DFT results

r2SCAN+rVV10 gives KBa2CrTe5 [Amm2] an atomic volume of 33.1 A^3/atom.

r2SCAN meta-GGA gives MnGa$_2$N$_3$ [Cmc2$_1$] an atomic volume of 11.6 A^3/atom.

r2SCAN+rVV10 gives vacancy-ordered double perovskite Rb2ZrCl6 [Fm-3m] an atomic volume of 28.2 A^3/atom. In the lab, it shows a volume of 29.29 Å³/atom (diffraction).

r2SCAN+rVV10 gives RbYHgS$_3$ [Cmcm] an atomic volume of 26.6 A^3/atom.